Q: What does SevenNet-0 (machine-learned potential) give for Ga4NPAs2 (space group P-42m) (at 2 GPa)?
A: The V/N is 19.2 Å³/atom.

Q: What does GFN1-xTB (tight binding) give for HfN8Si5 (space group I-4, no. 82) (remark: doubtful)?
A: The orientationally averaged effective hole mass (harmonic average) is 3.468 m_e.

Q: What does r2SCAN give for CuGaW2O8 (space group P2) (-3.6% uniaxial strain along [001], other dimensions held)?
A: The uniaxial stress σ (positive in tension) is -12.62 GPa.

Task: estimate the r2SCAN result for Ge3Si (space group R3m, no. 160) (remark: without LO-TO splitting).
Answer: highest optical phonon frequency at Γ 403 cm^-1

Task: estimate the GLLB-SC result for HfCl4 (space group P2/c) (-1% uniaxial strain along [001]).
Answer: calculated electronic band gap 6.28 eV

Q: What does rSCAN give for KRbSe3 (space group Cmc21, no. 36) (on the lattice of RbKS3)?
A: The calculated minimum direct energy gap is 1.145 eV.

Q: What does revPBE+D3(BJ) give for InAlPBi (space group Pmm2)?
A: The lowest optical phonon frequency at Γ (imaginary shown as negative) is 15.74 cm^-1.

Q: What does PBEsol give for ZnAg2Sn (space group Fm-3m)?
A: The mean density of states in a window of roughly ±0.2 eV centred on EF is 0.335 states/eV per atom and the mean carrier speed at the Fermi energy is 10.75 10⁵ m/s.

Q: What does r2SCAN give for In4AlP2Sb3 (space group Imm2)?
A: The maximum first-shell Al–neighbour separation r_max is 2.666 angstrom.

Q: What does PBE give for PbGeO3 (space group R32) (remark: without LO-TO splitting)?
A: The highest optical phonon frequency at Γ is 650 cm^-1.

Task: estimate the r2SCAN result for Ga2S2Se (space group Imm2) (+2.4% biaxial strain in the (100) plane, other dimensions held).
Answer: calculated electronic band gap 0.80 eV

Task: estimate the PET-MAD-S 1.6 (machine-learned potential) result for rock-salt TiC (space group Fm-3m).
Answer: bulk modulus B 247 GPa
Experimentally, it has a bulk modulus of 240 GPa.